DFT results

With MACE-MPA-0 (machine-learned potential), we obtain for bcc cobalt (remark: doubtful: the cell is unstable against strain in DFT) an elastic stiffness coefficient c11 of 196.3 GPa, an elastic stiffness coefficient c12 of 209.2 GPa and an elastic stiffness coefficient c44 of 162.8 GPa.
Calculations on PtSTe (R3m, No. 160) with PBE+D3(BJ) (remark: doubtful) yield an average DOS within approximately ±0.2 eV of the Fermi level of 0.598 states/eV per atom.
Calculations on Ag₃As₂Ca₃P (P6̄, No. 174) (+1.2% biaxial strain parallel to (0001)) with r²SCAN+D3(BJ)-ATM yield a strain-induced change in total energy of 2.401 meV per atom and a mean in-plane normal stress in the tension-positive convention of 1.534 GPa.
Calculations on ε-Ag3Sn (Pmmn) (+0.8% uniaxial strain along [001]) with DFT (PBE) yield a lattice parameter along the a axis of 4.883 angstrom, a unit-cell parameter b of 6.058 angstrom, a unit-cell parameter c of 5.261 angstrom, a D_calc of 9.440 g/cc, a ⟨dNN⟩ of 2.986 angstrom and a distance from tin to the closest atom in its first coordination shell of 3.006 angstrom. Experimentally, Ag3Sn (Pmmn) has a = 4.78, b = 5.968, c = 5.184 Å (diffraction, on the paper's own axes). Experimentally, unstrained Ag3Sn (Cu3Ti type (oP8), Pmmn) has a density of 9.93 g/cm³.
Calculations on PbAl2HfO6 (R32) with DFT (PBE) yield a hole eff. mass (directional harmonic avg.) of 1.367 m₀.
Calculations on CSn₂ (I4₁/amd, No. 141) with MACE-MPA-0 (machine-learned potential) yield a formation energy from the elements of 0.94 eV atom⁻¹.
With PBE+U, we obtain for As₃Gd₂Mn₁₂P₄ (P6̄, No. 174) a maximum site-projected spin moment of 6.960 μB.
Calculations on KNi₂Se₂ (I4/mmm, No. 139) (-1% biaxial strain parallel to (001)) with DFT (PBEsol) yield a lattice parameter along the a axis of 3.834 angstrom, a unit-cell parameter c of 12.99 angstrom, a D_calc of 5.468 g/cc, a ⟨dNN⟩ of 2.536 angstrom, a distance from nickel to the closest atom in its first coordination shell of 2.342 angstrom and a distance from nickel to the furthest atom in its first coordination sphere of 2.342 angstrom. Experimentally, unstrained KNi2Se2 (I4/mmm) has a = 3.904, c = 13.443 Å (diffraction).
Calculations on ordered W₀.₅Mo₀.₅O₃ (P4/mmm, No. 123) with DFT (PBE) yield an average volume per atom of 13.9 Å³ per atom.
Calculations on TiTa2Nb3N6 (P3m1) (+1.6% biaxial strain in the (0001) plane, other dimensions held) with PET-MAD-S 1.6 (machine-learned potential) yield a strain-induced change in total energy of 10.53 meV per atom and a mean in-plane normal stress in the tension-positive convention of 9.620 GPa.
Calculations on HfS2 (P42/nmc) with HSE06@PBE yield a theoretical energy gap of 1.65 eV. As measured, HfS2 (hexagonal) has a band gap of 2.0 eV (indirect).
Calculations on ordered MoS₁.₇₅Se₀.₂₅ (Pm, No. 6) with PBE+D3(BJ) yield a theoretical energy gap of 0.75 eV.